Simulation summary

| formula | symmetry | case | functional | remark | result | experiment |
|---|---|---|---|---|---|---|
| CuBa₂O₃ | Immm | biaxially strained by -1.5% in the (001) plane | DFT-HSE06 | - | theoretical Eg 0.00 eV | - |
| FeCsF₆ | R3̄m | - | DFT-HSE06 | - | density 3.423 g cm⁻³; lattice constant a 7.968 angstrom; lattice parameter c 8.012 angstrom | - |
| In3GaAlAs5 | R3m | - | vdW-DF3-opt2 | - | enthalpy of formation -0.25 eV per atom | - |
| Ta₂O₅ | Cmmm | applied [001]–[100] shear of +1.5% | PBEsol+D3(BJ)-ATM | without LO-TO splitting | top zone-centre optical mode 861 cm-1 | - |
| Cu₃C | R3̄c | - | MS-B86bl | - | volume 11.2 Å³/atom | - |
| SiN | Pnnm | - | DFT-PBEsol | - | average high-frequency dielectric constant 5.351; n∞ (orientational average) 2.313 | SiN (phase not stated): refractive index = 2.2 (at 1550 nm, LPCVD film, nominal composition) |
| tetradymite (Bi₂Te₂S) | R3̄m | - | TASK | - | theoretical Eg 1.08 eV | band gap = 0.22 eV (polycrystal, from the Seebeck coefficient against temperature) |
| CaGeTe₂ | R3̄m | under 1 GPa pressure | DFT-PBEsol | - | volume 28.2 Å³/atom | - |
| Ti₃Se₅Te | P3m1 | - | r2SCAN+rVV10 | - | N(E) within ~0.2 eV of EF 0.291 states/eV per atom | - |
| BaSrCd2O2S2 | P3m1 | - | DFT-PBEsol | - | theoretical Eg 1.91 eV | - |
| ZnNb₅ | P6̄2m | - | DFT-HSE06 | - | N(E) within ~0.2 eV of EF 0.986 states/eV per atom | - |
| Al3AsSb2 | I-4m2 | -2.4% biaxial strain in the (001) plane | DD-RSH-CAM | - | theoretical minimum direct band gap 1.533 eV | - |